Calculated properties

We ran DFT-PBE on a Pb3S2Se(10-10) slab (P-3m1) (d_slab = 14.6 Å) and found that its ionization energy is 4.71 eV. We ran DFT-PBEsol on a Ge2N2O(110) slab (Cmc2_1) (d_slab = 19.7 Å) and found that its ionization energy is 6.65 eV. We ran DFT-PBEsol on a Ga2NP(11-20) slab (P3m1) (d_slab = 5.3 Å) and found that its ionization energy is 5.42 eV. When a cubic Ag2O(111) slab (Pn-3m) (d_slab = 8.1 Å) is calculated with WC, the ionization energy is 5.14 eV. When an InGaAlP3(11-20) slab (P3m1) (d_slab = 8.0 Å) is calculated with LAK, the ionization energy is 5.86 eV. We ran HSE06@PBE on a neutral selenium monovacancy in a sheet of WSSe (in-plane strain εxx = εyy = -1%, 36 atoms per cell) (remark: doubtful) and found that its ionization energy is 5.35 eV. We ran DFT-r2SCAN on a LiVO2(11-20) slab (R-3m) (d_slab = 8.3 Å) and found that its ionization energy is 3.08 eV. When a Pb6S5Se(100) slab (C2/m) (d_slab = 19.2 Å) is calculated with LAK, the ionization energy is 4.56 eV. When a sheet of InSe is calculated with DFT-PBE, the ionization energy is 5.81 eV. We ran DFT-PBE on a Pb2Sn4Se3Te3(110) slab (P2/m) (d_slab = 11.3 Å) and found that its ionization energy is 4.53 eV. When a delafossite CuInO2(11-20) slab (d_slab = 5.0 Å) is calculated with r²SCANh, the ionization energy is 4.97 eV. When a Na2ClF(110) slab (P4/mmm) (d_slab = 5.3 Å) is calculated with DFT-PBEsol, the ionization energy is 6.83 eV. When Nb2O5 (phase not stated) is measured, the ionisation energy is 7.79 eV. When a Nb2O5(010) slab (Pmmn) (d_slab = 12.9 Å) is calculated with DFT-PBEsol, the ionization energy is 5.85 eV. We ran PBEsol+D3 on the (11-20) surface of Mg3P2 (P-3m1) (8.3 Å film) and found that its ionization energy is 4.22 eV. When an alpha-cristobalite GeO2(001) slab (d_slab = 11.0 Å) is calculated with PW91, the ionization energy is 8.14 eV. In the lab, GaP (F-43m) shows an ionisation energy of 6.01 eV. When a wurtzite GaP(10-10) slab (d_slab = 16.8 Å) is calculated with PBE+D3(BJ), the ionization energy is 5.21 eV. When a 2H-SiC(10-10) slab (16.1 Å slab, dangling bonds saturated with H) is calculated with HSE06@PBE, the ionization energy is 5.51 eV. We ran DFT (LDA) on an In2GaSb3(100) slab (I-4m2) (d_slab = 9.0 Å) and found that its ionization energy is 4.57 eV. We ran PBE+D3 on the (100) surface of monoclinic GaAlO3 (C2/m) (11.7 Å film) and found that its ionization energy is 6.86 eV. We ran PBE+D3(BJ) on a β-CuCl(11-20) slab (d_slab = 5.6 Å) and found that its ionization energy is 5.43 eV. We ran DFT-PBE on a Sc2InN3(10-10) slab (P-3m1) (d_slab = 11.1 Å) and found that its ionization energy is 3.74 eV. When a film, in (11-20) orientation, of MgSe (roughly 8 Å in thickness, outermost Se sites occupied by S) is calculated with DFT-HSE06, the ionization energy is 6.98 eV. We ran DFT-PBE on a wurtzite BN(10-10) slab (d_slab = 6.6 Å) and found that its ionization energy is 5.75 eV. When a Sr2ScVO6(100) slab (I4/m) (d_slab = 11.1 Å) is calculated with DFT-PBEsol, the ionization energy is 6.10 eV. When an Al2AsN(010) slab (Cm) (d_slab = 3.6 Å) is calculated with DFT (LDA), the ionization energy is 5.64 eV. We ran DFT-PBEsol on an YSc2InN4(100) slab (I4/mmm) (d_slab = 11.6 Å) and found that its ionization energy is 3.82 eV. When the (11-20) surface of ferroelectric LiNbO3 (R3c) (5.2 Å film) is calculated with DFT-r2SCAN, the ionization energy is 7.08 eV. When a sheet of As2Se3 (C2/m) (3 layers) is calculated with RPBE+D3, the ionization energy is 5.02 eV. We ran DFT (LDA) on a sheet of Sb2Te2S and found that its ionization energy is 5.13 eV. Measurements on CuInSe2 (I-42d) find an ionisation energy of 5.65 eV (single crystal, (011) face, photoelectron spectroscopy). We ran DFT (LDA) on a chalcopyrite CuInSe2(110) slab (I-42d) (d_slab = 4.1 Å) and found that its ionization energy is 5.58 eV. We ran DFT-PBE on a GaAlP2(11-20) slab (P3m1) (d_slab = 7.6 Å) and found that its ionization energy is 5.80 eV. When the (11-20) surface of SnGe2Se3 (P3m1) (4.0 Å film) is calculated with AM05, the ionization energy is 4.75 eV.